Calculated properties

ordered Hf0.25Zr0.5Ti0.25N (No. 44) (-0.75% equibiaxial strain in (001)) was studied in DFT (PBE), where its longest distance from Ti to its first shell of neighbours equals 2.228 Å and its strain normal to the (001) plane equals 0.407 %.

L11 PtPd (No. 166) (-2% equibiaxial strain in (0001)) was studied in DFT (PBEsol), where its lattice constant a equals 2.692 Å, its lattice constant c equals 13.82 Å, its density equals 17.31 g/cm³, its mean distance to the nearest neighbour equals 2.692 Å, its shortest distance from Pt to its first shell of neighbours equals 2.692 Å and its longest distance from Pt to its first shell of neighbours equals 2.779 Å.

Within DFT-LDA, MnPtGa (No. 194) (-0.8% equibiaxial strain in (0001)) is found to have a lattice constant a of 4.226 Å, a lattice constant c of 5.287 Å, a density of 12.99 g/cm³, a mean distance to the nearest neighbour of 2.507 Å, a shortest distance from Mn to its first shell of neighbours of 2.643 Å and a longest distance from Mn to its first shell of neighbours of 2.775 Å. In the lab, unstrained MnPtGa (P63/mmc) shows a = 4.331, c = 5.574 Å (300 K, neutron powder diffraction).

Within DFT (PBE), CrFeNi2 (Pmmm) (+0.8% biaxial strain in the (001) plane) is found to have a longest distance from Ni to its first shell of neighbours of 2.550 Å and a strain normal to the (001) plane of -0.389 %.

Within r²SCAN+SOC, Ti3Nb3Al2C4 (P3m1) is found to have a density of states within about 0.4 eV of the Fermi level of 0.310 states/eV per atom.

Within r2SCAN meta-GGA, Au2BiAlO4 (P-3m1) is found to have a volume of 14.0 Å³ per atom.

Within r2SCAN meta-GGA, Ge3Sn2C3 (No. 156) is found to have a density of states within about 0.2 eV of the Fermi level of 0.287 states/eV per atom.

Within GW (G0W0@PBE), fluorite calcium fluoride (+1.2% equibiaxial strain in (001)) is found to have a calculated smallest direct gap of 10.73 eV. Experiment gives unstrained CaF2 (fluorite, Fm-3m) a smallest direct gap of 11.7 eV (single crystal, Γ15-Γ1 interband transition, above exciton peak, reflection spectra).

Mg4SSe3 (Pm) (-1.2% uniaxial strain along [001]) was studied in vdW-DF-cx, where its volume equals 26.0 Å³ per atom.

Within MEAM (force field), Pt3Cu (No. 47) (P = 2.5 GPa) (remark: without LO-TO splitting) is found to have a highest zone-center phonon of 192 cm⁻¹.

Within PBE0@PBE, Cd2Ga2O5 (No. 164) (P = 4 GPa) is found to have a calculated band gap of 2.69 eV.

Within revPBE, Ca2TiMnO6 (P4/mmm) (at 8 GPa) (remark: not the ground state; doubtful) is found to have a density of states within about 0.2 eV of the Fermi level of 0.047 states/eV per atom and a spin polarisation near the Fermi level of 98.69 %.

Within DFT (PBEsol), MnPtNi6 (No. 123) (in the MnFeNi6 lattice) is found to have a mean distance to the nearest neighbour of 2.442 Å and a mean distance from the Pt site to its 12 nearest neighbours of 2.506 Å.

Al2PAs (R3m) (+1% biaxial strain in the (0001) plane) was studied in PBE+D3, where its calculated band gap equals 1.47 eV.

B3 aluminum arsenide was studied in GFN1-xTB (tight binding), where its bulk modulus equals 67 GPa. Experiment gives it a bulk modulus of 77 GPa (zincblende).

cesium silver antimony chloride double perovskite (No. 225) (+3% equibiaxial strain in (001)) was studied in PBE+D3(BJ), where its calculated smallest direct gap equals 2.312 eV.

Within DFT (PBE), SnSiO4 (P21/c) is found to have an electron effective mass of 0.24 electron masses.

Within DFT (PBEsol), ScInAl2O6 (No. 146) (+1% equibiaxial strain in (11-20)) is found to have a lattice constant a of 5.135 Å, a lattice constant c of 13.39 Å, a density of 5.089 g/cm³, a mean distance to the nearest neighbour of 1.927 Å, a shortest distance from Sc to its first shell of neighbours of 2.056 Å and a longest distance from Sc to its first shell of neighbours of 2.198 Å.

ordered W0.5Mo0.5RuCo2 (No. 38) was studied in PET-OMat-S (machine-learned potential), where its shear modulus (Hill average) equals 131.7 GPa, its Young's modulus (Hill average) equals 337.1 GPa, its Poisson's ratio (Hill average) equals 0.280, its longitudinal speed of sound in a polycrystal equals 5.998 km/s, its transverse speed of sound in a polycrystal equals 3.318 km/s and its elastic Debye temperature equals 474.8 K.

Ta2Nb3C2N3 (Amm2) was studied in MACE-MPA-0 (machine-learned potential), where its volume equals 11.2 Å³ per atom.

diiron silicide (Fe2Si) (No. 194) was studied in DFT-LDA, where its density of states within about 0.2 eV of the Fermi level equals 1.329 states/eV per atom, its spin polarisation near the Fermi level equals -28.57 % and its largest spin moment on one atom equals 1.779 μB.

Within HSE03, InGaAl2N4 (P3m1) is found to have a calculated band gap of 2.06 eV.

Within DFT (PBEsol), ordered LiTa0.5Nb0.5S3 (No. 148) (-0.5% strain applied along the [0001] axis) is found to have a mean transverse strain of 0.178 %.

ordered PbZr0.5Ti0.5O3 (No. 123) was studied in r²SCAN+rVV10, where its volume equals 13.2 Å³ per atom.

Within DFT (PBEsol), AlSi2O6 (No. 21) is found to have a density of states within about 0.2 eV of the Fermi level of 0.690 states/eV per atom.

YAl5N6 (No. 156) (+1.5% equibiaxial strain in (11-20)) was studied in DFT (PBE), where its volume equals 12.0 Å³ per atom.

ordered Sn0.25Ge0.75Se0.75Te0.25 (No. 6) (shear strain of +3.6% between the [100] and [010] directions) was studied in DFT (PBE) (remark: doubtful: the gap is so narrow that the bands may be inverted), where its electron effective mass equals 0.27 electron masses.

Within optB88-vdW, Fe3NiP4 (No. 6) (+3% strain applied along the [100] axis) is found to have a calculated band gap of 0.00 eV.

Within PET-OMat-S (machine-learned potential), In5Cl9 (No. 167) (P = 6 GPa) is found to have a volume of 23.6 Å³ per atom.

Within DFT (PBEsol), NiAs-type platinum monobismuthide is found to have a volume of 22.6 Å³ per atom. Experimentally, it has a volume of 22.13 Å³/atom (diffraction).

Ba2TiPbO6 (Amm2) (-1.5% biaxial strain in the (001) plane) was studied in LDA+U, where its energy relative to the unstrained cell equals 5.784 meV/atom and its mean in-plane stress, positive in tension equals -4.523 GPa.

Ga3AlAs4 (Cm) (+3% uniaxial strain along [001]) was studied in HSE06@PBE, where its calculated smallest direct gap equals 1.288 eV. When Ga0.75Al0.25As (alloy, F-43m) is measured, the band gap is 1.81 eV (film, 300 K, direct, reflectivity).